## spinel zinc gallium oxide (Fd-3m)
HSE06 results
unit cell dimension a: 8.352 Å
ρ_calc: 6.130 g/cm³
avg. NN distance r_NN: 1.985 Å
observed: a = 8.33 Å (spinel, X-ray diffraction), density = 6.15 g/cm³

## SrNiRuGe₂ (I-4m2), (100) in-plane biaxial strain of +0.8%
r2SCAN results
N(E) within ~0.2 eV of E_F: 0.326 states/eV per atom
E(ε) − E(0): 0.980 meV per atom
average in-plane stress (tensile positive): 1.127 GPa

## Ga3AlSe3S (P3m1), -1.5% biaxial strain in the (0001) plane
HSE06+D3 results
strain component in the direction normal to (0001): 0.893 %

## V₆CO₂ (P-31m)
PBEsol results
bulk modulus B_0: 257 GPa

## Ba₂Ag₄InSn₃ (P-4m2)
PET-OMAD-S (machine-learned potential) results
bulk modulus B_0: 55 GPa

## TiCr₅Al₂ (P-4m2)
PET-OMat-S (machine-learned potential) results
average volume per atom: 12.9 A^3/atom

## Ba₂TaNbO₆ (P4/mmm)
r2SCAN results
E_form: -3.18 eV atom⁻¹

## Pt2AgCu3 (P4/mmm)
PET-OMat-S (machine-learned potential) results
E_form: -0.08 eV atom⁻¹

## monoclinic ZrO2 (P21/c), -3% uniaxial strain along [001]
r2SCAN results
unit cell dimension a: 5.147 Å
b-axis lattice constant: 5.282 Å
cell parameter along the c axis: 5.172 Å
ρ_calc: 5.887 g/cm³
avg. NN distance r_NN: 2.086 Å
shortest O nearest-neighbour distance: 2.056 Å
observed: ZrO2 (P21/c): a = 5.148, b = 5.203, c = 5.316 Å (on the paper's own axes); unstrained ZrO2 (monoclinic, P21/c): density = 5.7 g/cm³ (given as specific gravity)

## TaNb (Pmm2)
r2SCAN results
Debye characteristic temperature from elastic data: 245.1 K
observed: TaNb (alloy, Im-3m): Debye temperature = 260 K (calorimetric, low-temperature specific heat)

## hexagonal uranous-uranic oxide, relaxed from orthorhombic Amm2
HSE12s results
maximum site-projected spin moment: 0.602 μ_B

## Cs₄Ca₄AsPSb₂ (Aem2)
r2SCAN results
remark: doubtful: two programs disagree under PBEsol
m_e*: 0.53 m_e

## HfV2C2 (Imm2)
v2-sregTM results
N(E) within ~0.4 eV of E_F: 0.577 states/eV per atom

## ScNiBi2 (P4/nmm), at 2 GPa
LDA results
N(E) within ~0.2 eV of E_F: 0.629 states/eV per atom

## W₅Mo₃ (P4/mmm)
EAM (force field) results
average volume per atom: 15.9 A^3/atom

## inverse Heusler Fe₂CoGe
MACE-MPA-0 (machine-learned potential) results
bulk modulus B_0: 206 GPa

## MnIr2Ga (Fm-3m)
MS-PBEl results
net magnetic moment μ: 1.01 μ_B/atom

## Cd2Al2Se3Te2 (P-3m1)
vdW-DF results
computed minimum direct band gap: 1.031 eV

## PdPt₄Ni₃ (I4/mmm)
WC results
computed energy gap: 0.00 eV

## ZrB₁₂ (zirconium dodecaboride) (Fm-3m), (001) in-plane biaxial strain of +1%
OFR2 results
average volume per atom: 7.9 A^3/atom
observed: unstrained ZrB12 (Fm-3m): volume = 7.82 Å³/atom (293 K, diffraction)

## CaPt₂AlSn (P4/nmm)
r2SCAN results
N(E) within ~0.2 eV of E_F: 0.544 states/eV per atom

## CaZnCdSO₆ (R3)
PBEsol results
wavenumber of the lowest-lying optical phonon at the Brillouin zone centre (negative if imaginary): 87.24 cm^-1
optical reflectance for 589 nm light: 13.89 %
index of refraction at 589 nm: 2.188
extinction coefficient k at 589 nm: 0.001
index of refraction at 193 nm: 2.197
extinction coefficient k at 193 nm: 0.744

## Zr₅Cu₃ (P4/mmm)
r2SCAN results
optical reflectance for 589 nm light: 56.56 %
index of refraction at 589 nm: 3.153
extinction coefficient k at 589 nm: 3.433
index of refraction at 193 nm: 1.163
extinction coefficient k at 193 nm: 2.018

## Ta₅W₂ (C2/m)
r2SCAN results
average volume per atom: 17.4 A^3/atom